Simulation summary

LiAsTe2 [No. 9] by r²SCAN+rVV10 -> static dielectric constant 25.2
La2MgSi3O10 [No. 2] by r2SCAN -> static dielectric constant 16.4
KIr(SO4)2 [No. 12] by r2SCAN -> static dielectric constant 6.0
B2SO6 [I-42d] by r2SCAN -> static dielectric constant 7.5
ordered Ba0.5Ca0.5Ga2O4 [No. 44] by r2SCAN -> static dielectric constant 11.3
LiRaCl3 [Pm-3m] by r2SCAN -> static dielectric constant 18.4
Cu2MgSiS4 [No. 31] by r2SCAN -> static dielectric constant 8.0
Lu2CCl2 [R-3m] by r²SCAN+D4 -> static dielectric constant 20.9
Ca4SmO(BO3)3 [No. 8] by r2SCAN -> static dielectric constant 10.6
NaNbO3 [No. 160] by r2SCAN -> static dielectric constant 57.1 [experimental value: NaNbO3 (perovskite, Pbcm): static permittivity = 350]
NaVMoO6 [Cm] by r2SCAN -> static dielectric constant 12.5
RbIBrCl [Cm] by r²SCAN+rVV10 -> static dielectric constant 9.1
cotunnite-type CaF2 by HSE06 -> static dielectric constant 11.8 [experimental value: CaF2 (Fm-3m): static permittivity = 6.76 (at 0.1 MHz)]
alpha-Li3AlF6 by r²SCAN+rVV10 -> static dielectric constant 6.9
PbS [No. 63] by PBEsol -> static dielectric constant 169.2 [experimental value: PbS (Fm-3m): static permittivity = 175 (Lyddane-Sachs-Teller relation with measured phonon frequencies)]
LiBaPO4 [No. 159] by r2SCAN -> static dielectric constant 8.5